First-principles data

compound & symmetry & system & observed & functional & remark & result \\
\hline
BaGa2Se4 (023) & Cccm & - & - & r²SCAN+rVV10 & may be polar & surface energy γ 0.5 J/m^2 \\
gadolinium oxide chloride (GdOCl) & P4/nmm & - & - & r²SCAN & - & magnetic moment per atom 0.0 μB per atom \\
AsBSi2 & I-42d & - & - & r²SCAN & - & crystal density 3.63 g/cm^3; E_compound − E_competing phases 18 meV atom⁻¹ \\
CuCdGaS3 & Cm & Cr on Ga's site & - & the study of a defect (r²SCAN, along one configuration coordinate) & - & full width at half-maximum (FWHM) of the defect-related PL band at 300 K 0.23 eV; defect electron-phonon coupling strength (Huang-Rhys S) 5.6 \\
rock-salt SrSe & Fm-3m & Br on Se's site & - & a hydrogen-like model (on r²SCAN+rVV10's band mass) & a hydrogen-like estimate & HSE06-calculated depth ΔE of the deepest defect level from the closer of E_c and E_v 0.05 eV; HSE06 donor transition level of the dopant below the conduction-band minimum 0.05 eV \\
Al2GeMn & Cmcm & - & - & r²SCAN & - & cell volume per atom 15 A^3/atom \\
LuPt2Si & Pnma & - & - & r²SCAN & - & magnetic moment per atom 0.0 μB per atom \\
Re2TaTi6 (001) & I4/mmm & slab: large & - & r²SCAN & - & DFT-r2SCAN adsorption energy of atomic hydrogen -1.088 eV \\
iron trigallide (FeGa3) & P42/mnm & - & formation enthalpy -99.2 kJ/mol (powder, 298 K, direct synthesis calorimetry) & r²SCAN+rVV10 & - & formation energy -0.1 eV/atom \\
cubic dimagnesium germanide & - & neutral point defect V_Mg & - & r²SCAN with the RPA's correction & - & RPA-corrected magnesium vacancy formation energy 1.91 eV \\
AlFe4Ge (10-10) & P3m1 & - & - & r²SCAN & - & surface energy γ 1.8 J/m^2 \\
calcium metagermanate wollastonite & - & - & - & HSE06 & - & theoretical energy gap 5.4 eV \\
Sb3O4F & P2/c & - & - & HSE06 & - & theoretical minimum direct energy gap 3.75 eV \\
Co8Rh15S32Ti & R3m & - & - & r²SCAN & - & modulus of rigidity (G) 49 GPa; Young's modulus of elasticity 127 GPa \\
half-Heusler TiNiSn & F-43m & - & - & r²SCAN+rVV10 & - & formation energy -0.6 eV/atom \\
C6NbTa5 & C2/m & - & - & r²SCAN, from the Fermi surface & - & directionally averaged Drude plasma energy 7.12 eV \\
In4Sb4Sn & I4/m & - & - & r²SCAN+rVV10 & - & formation energy 0.1 eV/atom \\
InTe3Y4 (201) & Cmmm & - & - & r²SCAN+rVV10 & - & work function 3.5 eV \\
Ba2HfS4 (001) & I4/mmm & - & - & r²SCAN+rVV10 & - & VBM depth below vacuum 4.7 eV \\
Mo2O3 & R-3c & neutral Mo vacancy, Mo-rich & - & r²SCAN+U & - & formation energy E_f 2.9 eV \\
Y5Ge3 & P63/mcm & - & - & r²SCAN+rVV10 & - & compression modulus 76 GPa \\
ordered NdTe0.5Se0.5 & R3m & - & - & r²SCAN+rVV10 & - & cell volume per atom 29 A^3/atom \\
Al3FeY2 & R-3m & - & - & r²SCAN & - & formation energy -0.4 eV/atom \\
IrNb2S7 & C2/m & - & - & r²SCAN+D4 & - & mean surface energy of the equilibrium morphology 0.48 J/m^2; area fraction of the dominant facet family in the Wulff shape 31 %; ECS flatness 2.05; particle elongation (Gibbs–Wulff construction) 1.66; Wulff shape sphericity Ψ 0.78; E_f of a 5 nm nanoparticle -0.825 eV/atom \\
CaCu9Ga4 & I4/mcm & - & - & r²SCAN & - & formation energy -0.2 eV/atom \\
AsCuTe (100) & Pnma & - & - & GGA-PBEsol & - & work function 4.4 eV \\
C2GaNb4 & Cmcm & - & - & r²SCAN & - & particle elongation (Gibbs–Wulff construction) 1.05; ECS flatness 1.05; area fraction of the dominant facet family in the Wulff shape 48.1 %; mean surface energy of the equilibrium morphology 2.31 J/m^2; E_f of a 5 nm nanoparticle -0.330 eV/atom; Wulff shape sphericity Ψ 0.91 \\
Ni5ZrO4(BO3)2 & Pnma & - & - & r²SCAN+U & - & smallest principal value of the conduction-band effective mass tensor 2.94 mₑ; CB to CB+1 separation ΔE at the CBM k-point 0.14 eV; minimum CB to CB+1 separation ΔE_min around the CBM 0.00 eV; splitting between the spin-up and spin-down conduction band minima 0.00 eV; smallest principal effective mass of holes 2.39 mₑ; maximum eigenvalue of the hole effective-mass tensor 36.98 mₑ \\
Ge7Pb (221) & P-43m & - & - & r²SCAN & - & surface energy γ 0.9 J/m^2 \\
Al3La2Mg (21-31) & R-3m & - & - & r²SCAN+rVV10 & - & work function 3.2 eV \\
AgCuCdSnSe4 & I-4 & - & - & r²SCAN+rVV10 & - & formation energy -0.4 eV/atom \\
As31Be16BiSi16 & C2 & - & - & HSEsol & - & magnetic moment per atom 0.0 μB per atom \\